DFT results

crystal; symmetry; case; theory; remark; result; experiment
Al1 In6 Sb7; #146; -3.6% biaxial strain in the (0001) plane; PBE; -; mean atomic volume 33.7 Å3/atom; -
Bi1 Pt1; #221; -; r²SCAN; doubtful; mean magnitude of the group velocity on the Fermi surface 10.76 10⁵ m/s; -
cubic BaCl2; -; -; PBE+D3(BJ); -; "crystallographic density Dx 3.572 g/cc; ⟨dNN⟩ 3.156 Å; lattice constant a 7.288 Å; shortest Ba–X distance (X any atom) 3.156 Å"; "a = 7.6 Å (cubic high-temperature, above 920 C); BaCl2 (orthorhombic, Pnma): density 3.86 g/cm³ (298 K)"
Al1 C2 V1; #160; -; PET-OMat-S (machine-learned potential); -; formation energy 0.14 eV per atom; -
rhombohedral LaGaO3; -; +0.75% biaxial strain in the (0001) plane; MACE-MPA-0 (machine-learned potential); -; mean atomic volume 12.2 Å3/atom; unstrained LaGaO3 (R-3c): volume 11.91 Å³/atom (diffraction)
CsReSe4; I41/amd; -; MACE-MPA-0+D3(BJ) (machine-learned potential); -; mean atomic volume 34.7 Å3/atom; -
Re1 S1 Se3 W1; #156; -; r²SCAN; -; total magnetic moment per atom 0.16 μB per atom; -
In2HfZrSi2; P-3m1; -; SevenNet-l3i5 (machine-learned potential); -; wavenumber of the lowest-lying optical phonon at the Brillouin zone centre (negative if imaginary) -77.76 cm⁻¹; -
Al1 Ga3 N7 Sc3; #8; -; PBEsol; -; mean atomic volume 10.1 Å3/atom; -
As2 Li1 O7 Sc1; #5; +1.2% uniaxial strain along [100]; PBEsol; -; "lattice constant a 6.847 Å; b-axis lattice constant 8.568 Å; unit cell dimension c 4.863 Å; crystallographic density Dx 3.763 g/cc; ⟨dNN⟩ 1.764 Å; minimum first-shell distance around Li 2.096 Å"; As2 Li1 O7 Sc1 (C2): a = 6.79, b = 8.532, c = 4.845 Å (single crystal, 293 K, single-crystal X-ray diffraction, on the paper's own axes)
Cd1 Mg1 S1 Se1; #160; +1.5% uniaxial strain along [11-20]; PBEsol; -; conduction-band effective mass 0.15 m_e; -
NaLiFeO2; Cmc21; -; PBE+U; -; maximum local spin moment 3.710 μ_B; -
fcc Zr; -; -; ADP (force field); -; "longitudinal acoustic velocity (polycrystalline average) 4.947 km/s; transverse wave speed cT in a polycrystalline solid 1.977 km/s; Debye temperature derived from elastic moduli 233.2 K"; Zr (P63/mmc): longitudinal speed of sound 4.695 km/s (polycrystal, 298 K, ultrasonic), transverse speed of sound 2.25 km/s (polycrystal, 293 K), Debye temperature 280 K (polycrystal, from elastic constants, from room-temperature ultrasonic velocities)
matlockite (PbFCl); -; -3% uniaxial strain along [001]; PBEsol; without LO-TO splitting; highest-frequency Γ mode without LO–TO splitting 290 cm⁻¹; -
In3AlSb4; Pm; -1% uniaxial strain along [100]; PBE; -; "longest center-to-vertex distance in the Al coordination polyhedron 2.758 Å; mean lateral strain ε_lat 0.298 %"; -
Al2 B1 In1 P4; #156; +1.5% uniaxial strain along [0001]; GFN1-xTB (tight binding); without LO-TO splitting; highest-frequency Γ mode without LO–TO splitting 628 cm⁻¹; -